Simulation summary

We ran DFT (PBEsol) on Ga1 Nb5 Sb2 in C2/c and found that its lattice constant a is 11.71 angstrom, its b-axis length is 10.50 angstrom and its c is 5.180 angstrom. We ran DFT (PBEsol) on a two-dimensional (2D) nanosheet of Ga1 Sb1 Se2 Te1 and found that its lattice constant a is 3.909 angstrom, its b-axis length is 6.957 angstrom and its thickness between the outermost atoms is 7.314 angstrom. When Zn substituting for In (9-fold site) in Ni2AgIn in P-6m2 (1 in 9) is calculated with r2SCAN meta-GGA, the lattice constant a is 5.045 angstrom, the c is 8.805 angstrom, the doped-site bond distance d_avg, averaged over the 9 nearest neighbours is 2.657 angstrom and the ΔV/V (per-atom volumes) is -0.990 %. When a Br-for-F substitution (site 1 of 2) in F6 In2 Zr1 in C2/m (sublattice concentration 1/18) is calculated with DFT (PBEsol) (remark: doubtful), the lattice constant a is 7.573 angstrom, the b-axis length is 7.720 angstrom, the c is 6.936 angstrom and the ΔV/V (per-atom volumes) is 5.740 %. We ran r2SCAN meta-GGA on Au3 Ge1 Mg4 in P4/mmm and found that its lattice constant a is 3.297 angstrom and its c is 13.06 angstrom. When Cs1 Pr1 S2 (R-3m) is measured, a = 4.232, c = 24.054 Å. When Cs1 Pr1 S2 in R-3m is calculated with DFT (PBEsol), the lattice constant a is 4.181 angstrom, the c is 23.76 angstrom, the density ρ is 4.680 g/cm³, the avg. NN distance rNN is 2.986 angstrom and the shortest nearest-neighbor distance is 2.825 angstrom. We ran DFT (PBEsol) on an Ir-for-Pt substitution in L10 CoPt in P4/mmm (6.25% Ir substitution) and found that its lattice constant a is 2.656 angstrom, its c is 3.664 angstrom, its doped-site bond distance d_avg, averaged over the 12 nearest neighbours is 2.618 angstrom and its ΔV/V (per-atom volumes) is -0.155 %. We ran DFT (PBEsol) on IrIn in C2/m and found that its lattice constant a is 13.05 angstrom, its b-axis length is 4.441 angstrom, its c is 7.414 angstrom, its density ρ is 14.20 g/cm³, its avg. NN distance rNN is 2.699 angstrom and its lattice parameter β (conventional cell) is 123.3 °. We ran r2SCAN meta-GGA on a Cu-for-Ru substitution in B1 P2 Ru3 Sc3 in P-62m (16.7% Cu substitution) and found that its lattice constant a is 6.523 angstrom, its c is 3.454 angstrom, its doped-site bond distance d_avg, averaged over the 12 nearest neighbours is 2.702 angstrom and its ΔV/V (per-atom volumes) is 0.241 %. When WCo in R-3m is calculated with r2SCAN meta-GGA, the lattice constant a is 2.689 angstrom, the c is 13.16 angstrom, the density ρ is 14.67 g/cm³, the avg. NN distance rNN is 2.688 angstrom and the shortest nearest-neighbor distance is 2.688 angstrom. We ran r2SCAN meta-GGA on Al1 Ni2 Y2 in Immm and found that its lattice constant a is 4.167 angstrom, its b-axis length is 5.382 angstrom, its c is 8.325 angstrom, its density ρ is 5.731 g/cm³, its avg. NN distance rNN is 2.658 angstrom and its mean interatomic distance between aluminum and its 4 nearest neighbouring atoms is 2.527 angstrom. When an Au-for-Pb substitution (site 3 of 3) in Hf2 O9 Pb3 Sn1 in P3m1 (sublattice concentration 1/9) is calculated with r2SCAN meta-GGA, the lattice constant a is 5.800 angstrom, the c is 7.216 angstrom, the doped-site bond distance d_avg, averaged over the 3 nearest neighbours is 2.156 angstrom and the ΔV/V (per-atom volumes) is -0.698 %. We ran r2SCAN meta-GGA on an Al-for-Cr substitution (4-fold site) in C6 Cr23 in Fm-3m (sublattice concentration 1/23) and found that its lattice constant a is 10.52 angstrom, its doped-site bond distance d_avg, averaged over the 4 nearest neighbours is 2.605 angstrom and its ΔV/V (per-atom volumes) is 1.115 %. When Br6 K1 Na1 Pb2 in R3 is calculated with r2SCAN meta-GGA, the lattice constant a is 7.791 angstrom and the c is 20.59 angstrom. We ran r2SCAN+rVV10 on Sn1 Te2 in I4/mmm and found that its lattice constant a is 4.374 angstrom and its c is 19.87 angstrom. We ran r2SCAN meta-GGA on Sr substituting for In in CuInTe2 in I-42d (1 in 8) (remark: doubtful: the k-mesh, or the interpolation on it, may be too coarse) and found that its lattice constant a is 6.292 angstrom and its c is 12.55 angstrom.